Calculated properties

When In2S (space group Pn-3m) is calculated with GGA-PBEsol, the volume per atom is 41.3 Å³ per atom.
When wurtzite GaN (space group P63mc) (+4.5% biaxial strain in the (0001) plane) is calculated with LDA, the volume per atom is 12.0 Å³ per atom. Experiment gives unstrained GaN (P63mc) a volume of 11.52 Å³/atom (diffraction).